First-principles data

According to DFT (r2SCAN), NbIrPb (F-43m) has an enthalpy of formation of -0.3 eV per atom.
According to DFT-LDA, Sr2OBr2 (Ibam, no. 72) (remark: doubtful: it includes the strain energy of another functional's geometry) has an enthalpy of formation of -2.7 eV per atom.
According to rVV10, WSSe (C2/m, no. 12) has an enthalpy of formation of -0.4 eV per atom.
According to optB86b-vdW, Mg3Sc4Al (P4/mmm, no. 123) has an enthalpy of formation of -0.1 eV per atom.
At the DFT (r2SCAN) level, Ba2In (I4/mcm, no. 140) shows an enthalpy of formation of -0.4 eV per atom.
According to AM05, Ga2AlSb3 (C2221, no. 20) (remark: doubtful: it includes the strain energy of another functional's geometry) has an enthalpy of formation of -0.1 eV per atom.
At the DFT (PBEsol) level, NaTl3Br4 (Cmmm, no. 65) shows an enthalpy of formation of -1.1 eV per atom.
At the LDA+SOC level, KRbNaInF6 (F-43m, no. 216) shows an enthalpy of formation of -2.9 eV per atom.
According to MACE-MPA-0 (machine-learned potential), CaScAs (P4/nmm, no. 129) has an enthalpy of formation of -0.9 eV per atom.
At the DFT (PBEsol) level, Zr2NiSn (P21/m, no. 11) shows an enthalpy of formation of -0.5 eV per atom.
According to PET-OMAD-S (machine-learned potential), ZrTi2RuN4 (R3m, no. 160) has an enthalpy of formation of -1.3 eV per atom.
According to r2SCAN+D3(BJ)-ATM, Al2Ga2N3P (Cm, no. 8) has an enthalpy of formation of -0.8 eV per atom.
At the DFT (r2SCAN) level, Ba4Zn3AgGe4 (I-42m, no. 121) shows an enthalpy of formation of -0.5 eV per atom.
At the LAK level, Cs2SeI4 (I4/mmm, no. 139) shows an enthalpy of formation of -1.2 eV per atom.
According to rVV10, C16 Zr2Ni (I4/mcm) has an enthalpy of formation of -0.3 eV per atom. Experiment gives it a formation enthalpy of -112 kJ/mol (powder, calorimetry).
At the TPSS level, Na2TlPSe4 (I-42m, no. 121) (remark: doubtful: it includes the strain energy of another functional's geometry) shows an enthalpy of formation of -0.6 eV per atom.
At the MACE-MPA-0 (machine-learned potential) level, LaGeTaO6 (P-31c, no. 163) shows an enthalpy of formation of -2.9 eV per atom.
At the DFT (PBEsol) level, In5B2NSb6 (R3m, no. 160) shows an enthalpy of formation of 0.3 eV per atom.
At the DFT (r2SCAN) level, TiNi5 (Cmmm, no. 65) shows an enthalpy of formation of -0.3 eV per atom.
At the DFT (PBEsol) level, Mo3VSi4 (Pmmm, no. 47) shows an enthalpy of formation of -0.2 eV per atom.
At the DFT (r2SCAN) level, BaBeGeO4 (Cm) shows an enthalpy of formation of -2.6 eV per atom.
According to PET-MAD-S 1.6 (machine-learned potential), Y3InS (Pm-3m) has an enthalpy of formation of -1.1 eV per atom.
According to DFT (PBEsol), PdAgO2 (P2/m, no. 10) has an enthalpy of formation of -0.4 eV per atom.
At the RPA@PBEsol level, TiMn2Ga (Fm-3m, no. 225) (remark: doubtful: it includes the strain energy of another functional's geometry) shows an enthalpy of formation of -0.3 eV per atom.